Si2O3(SO3) (C2/m)
functional: r²SCAN+rVV10
energy of formation: -2.3 eV/atom

Ni3IrO5 (Pmn21)
functional: r²SCAN+U
energy of formation: -1.1 eV/atom

HfMoCo4Al2 (P4/mmm)
functional: r²SCAN
energy of formation: -0.4 eV/atom

1T'-phase WS2 (#11)
functional: r²SCAN+rVV10
energy of formation: -0.7 eV/atom
experiment: WS2 (hexagonal, P63/mmc): formation enthalpy -259.4 kJ/mol (298 K)

vanadium nickel phosphide (VNi3P3) (#61)
functional: r²SCAN+rVV10
energy of formation: -0.6 eV/atom

Ti2GeO5 (#14)
functional: r²SCAN+U+rVV10
energy of formation: -2.8 eV/atom

LaHf4Mo2 intermetallic (#65)
functional: r²SCAN
energy of formation: 0.0 eV/atom

MnO (Pca21)
functional: r²SCAN+U
energy of formation: -2.0 eV/atom
experiment: MnO (Fm-3m): formation enthalpy -385.2 kJ/mol (powder, tabulated thermochemical value)

niobium boride (Nb7B2) (#59)
functional: r²SCAN
energy of formation: -0.4 eV/atom

tantalum cobalt silicide (TaCoSi2) (#58)
functional: r²SCAN
energy of formation: -0.5 eV/atom

Ga2ZnSiS6 (#43)
functional: r²SCAN+rVV10
energy of formation: -0.8 eV/atom

zirconium platinum germanide (ZrPtGe) (#216)
functional: r²SCAN
energy of formation: -1.1 eV/atom

silver germanide (Ag3Ge2) (#51)
functional: r²SCAN
energy of formation: 0.0 eV/atom

hafnium tin niobium oxide (Hf2Sn4Nb2O13) (#5)
functional: r²SCAN
energy of formation: -2.5 eV/atom

Mg3AgSb3 (P-6m2)
functional: r²SCAN+rVV10
energy of formation: -0.1 eV/atom

nickel manganese oxide (NiMnO3) (#58)
functional: r²SCAN+U
energy of formation: -1.5 eV/atom

Cu2ZrRuO6 (C2/m)
functional: r²SCAN
energy of formation: -1.5 eV/atom

Rb6Ti7Te14 (P-3)
functional: r²SCAN
energy of formation: -1.0 eV/atom

NbMn3Os2 intermetallic (#155), NM calculation
functional: r²SCAN
energy of formation: 0.4 eV/atom

titanium tantalum nitride (TiTaN3) (#38)
functional: r²SCAN
energy of formation: -1.4 eV/atom

bismuth titanium oxide (BiTi2O5) (#55)
functional: r²SCAN+U+rVV10
energy of formation: -2.7 eV/atom

manganese gallium nitride (Mn3GaN) (#221)
functional: r²SCAN
energy of formation: -0.4 eV/atom

HgGeMoBr6 (#2)
functional: r²SCAN+rVV10
energy of formation: -0.6 eV/atom

CoNi3Pt2 intermetallic (#123)
functional: r²SCAN
energy of formation: -0.1 eV/atom